Simulation summary

According to PBE+D3(BJ), melonite (nickel ditelluride) has a resistivity–mean free path product in the basal plane of 12.15 10⁻¹⁶ Ω m² and a ρλ product along [001] of 12.43 10⁻¹⁶ Ω m². At the PBEsol level, L12 Pt3Ag shows a polycrystalline Poisson's ratio ν (Hill average) of 0.359, a longitudinal sound velocity vl (polycrystalline) of 4.255 km/s, a shear sound speed (polycrystalline) of 1.993 km/s and a Debye temperature from elastic constants of 269.3 K. At the PET-MAD-S 1.6 (machine-learned potential) level, ZrNi4As2 in P42/mnm, tetragonal shows an average volume per atom of 13.1 Å3/atom. According to PBE, Ti3C2Si in P63/mmc (+1.5% biaxial strain in the (11-20) plane) has a mean density of states in a window of roughly ±0.4 eV centred on EF of 0.327 states/eV per atom, an elastic strain energy of 6.500 meV per atom and a mean in-plane normal stress in the tension-positive convention of 5.732 GPa. According to LDA, C11b niobium disilicide in I4/mmm, tetragonal (+1% biaxial strain in the (001) plane, other dimensions held) has a calculated Eg of 0.00 eV. When unstrained NbSi2 (P6222) is measured, the band gap is 0 eV (a metal, no gap). At the r²SCAN level, CoFe in Cmmm, orthorhombic shows a mean density of states in a window of roughly ±0.2 eV centred on EF of 0.510 states/eV per atom, an average Fermi velocity of 5.532 10⁵ m/s, a near-EF spin polarization of -49.45 % and a maximum local spin moment of 2.789 μB. When CoFe (CuZn type, Pm-3m) is measured, the ordered moment is 3 μB (for Fe, ordered state). According to PBE, MoTl2B2 in Imm2, orthorhombic has a mean density of states in a window of roughly ±0.2 eV centred on EF of 0.391 states/eV per atom. At the PBE level, LiGa2 in P6/mmm, hexagonal shows a density of states at the Fermi level of 0.353 states/eV per atom. According to GFN1-xTB (tight binding), ZrPtS2Se2 in Pm, monoclinic (remark: doubtful: it relaxed to a cell whose proportions differ from the given one's by over 8%) has a bulk modulus K of 53 GPa. At the PBEsol level, TiBi2AlO6 in R3, rhombohedral (+1.5% shear strain between [11-20] and [0001]) shows a calculated Eg of 0.00 eV. At the PBEsol level, double perovskite Ba2ScNbO6 in Fm-3m (+1.6% biaxial strain in the (001) plane) shows a lowest Γ-point phonon frequency excluding acoustic modes (imaginary reported as negative) of 76.31 cm-1, an ε∞ (isotropic average) of 5.247, an orientationally averaged refractive index in the long-wavelength limit of 2.291 and an optical anisotropy Δn (ne − no) of 0.014. At the PBEsol level, TiSO5 in Pnma, orthorhombic (at 4.5 GPa) shows an a of 11.00 angstrom, a cell length b of 5.176 angstrom, a lattice constant c of 6.471 angstrom, a mass density of 2.884 g/cm³, a nearest-neighbor distance averaged over all atoms of 1.552 angstrom and a minimum first-shell coordination distance d_min of Ti of 1.768 angstrom. When TiSO5 (orthorhombic, Pmn21) at ambient pressure is measured, the density is 2.96 g/cm³. When TiSO5 (Pnma) is measured, a = 10.953, b = 5.152, c = 6.426 Å (298 K, diffraction, on the paper's own axes).